DFT results

1. VGeW (I4mm): SevenNet-l3i5 (machine-learned potential) elastic stiffness constant C44 59.38 GPa, VRH Poisson's ratio 0.384, longitudinal wave velocity of the polycrystalline aggregate 4.447 km/s, polycrystalline shear wave velocity 1.928 km/s, Debye temperature from elastic constants 265.0 K
2. Cs2Mg2SbBi (P4mm): PET-OMat-S (machine-learned potential) bulk modulus 15 GPa
3. OsSrCs₂O₆ (Fm3̄m): MN15-L CBM effective mass 0.81 m_e
4. Pt₄ScHfMg₂Sr₂ (C222): MACE-MPA-0 (machine-learned potential) bulk modulus 69 GPa
5. Zn₂Cd₃S₄Se (R3m), -0.5% uniaxial strain along [11-20]: GGA-PBEsol lowest zone-center optical phonon frequency (negative if imaginary) 26.51 cm^-1
6. Zn₂Cd₂Mg₂Te₅Se (Pm): GGA-PBEsol reciprocal of the direction-averaged inverse hole effective mass 0.250 m_e, G_VRH 15.13 GPa, aggregate Young's modulus Y (VRH) 40.62 GPa, Γ-point frequency of the computational cell's topmost phonon branch 278.0 cm^-1, formation energy referenced to the R3m phases of MgCdZnTe₃ and MgCdZnSe₃ -11.51 meV/atom, VRH Poisson's ratio 0.343
7. sphalerite ZnTe, +1.6% uniaxial strain along [111]: PBEsol+D3(BJ) calculated Eg 1.35 eV; vs experiment: unstrained ZnTe (F-43m): band gap 2.26 eV (298 K)
8. GaHg₃Ba₂ (Pmm2), on the lattice of Ba2Ag3Ga: GGA-PBEsol (remark: doubtful) D(E) averaged from about 0.2 eV below to about 0.2 eV above EF 0.744 states/eV per atom
9. GaCuMg₂Se₄ (I4̄2m), +2.4% uniaxial strain along [110]: r²SCAN (remark: without LO-TO splitting) highest phonon wavenumber at q = 0 (without LO–TO splitting) 297 cm^-1
10. LaGaO2S (P4mm): rVV10 bulk modulus 92 GPa
11. Fe₄Y₂SiGe₃ (Amm2): GGA-PBEsol volume 15.2 A^3/atom
12. Sr2CdSe3 (Immm): r²SCAN+D3(BJ) reciprocal of the direction-averaged inverse hole effective mass 0.514 m_e
13. Zn₆CdS₇ (R3m), +1.8% shear strain between [11-20] and [0001]: PBE0 calculated minimum vertical band gap 3.418 eV, energy difference ΔE with respect to the unstrained lattice 0.559 meV/atom, shearing stress 0.483 GPa
14. InSrCsI₆ (P312): LC-ωPBE+SOC calculated Eg 7.28 eV
15. Ni₂Ag₂CaSrSi₄ (C222): HSE formation enthalpy -0.30 eV/atom
16. InAlZnO₄ (Imma): AM05 (remark: doubtful: it includes the strain energy of another functional's geometry) formation enthalpy -1.97 eV/atom
17. Al₅As₃Sb₂ (Imm2), +3% biaxial strain in the (001) plane: r²SCAN0 calculated Eg 2.33 eV
18. WMoTi₂Ge₄Si₄ (C222): GGA-PBEsol formation enthalpy -0.40 eV/atom
19. Al₂Ga₂CdZn₃Ca₂ (C2): r²SCAN+D3(BJ)-ATM (remark: doubtful: it includes the strain energy of another functional's geometry) formation energy referenced to the Imm2 phases of CaZn₂GaAl and CaCd₂GaAl 13.29 meV/atom
20. NiBa₂TeO₆ (Fm3̄m): SevenNet-l3i5 (machine-learned potential) (remark: not the ground state; without LO-TO splitting) highest phonon wavenumber at q = 0 (without LO–TO splitting) 679 cm^-1; vs experiment: NiBa2TeO6 (R-3m): highest zone-centre phonon 750.7 cm⁻¹ (powder, Raman at ambient conditions)
21. BiTaLi₂O₆ (R3), +1.5% biaxial strain in the (0001) plane: r²SCAN energy difference ΔE with respect to the unstrained lattice 3.390 meV/atom, average in-plane stress (tensile positive) 3.232 GPa
22. HfTaCu (P4/nmm): HSE12 (remark: without LO-TO splitting) highest phonon wavenumber at q = 0 (without LO–TO splitting) 175 cm^-1
23. Sr₃SSe₂ (P3̄m1): r²SCAN formation enthalpy -2.40 eV/atom
24. rock-salt PbSe, -0.5% biaxial strain in the (110) plane: GFN1-xTB (tight binding) energy difference ΔE with respect to the unstrained lattice 0.699 meV/atom, average in-plane stress (tensile positive) -0.893 GPa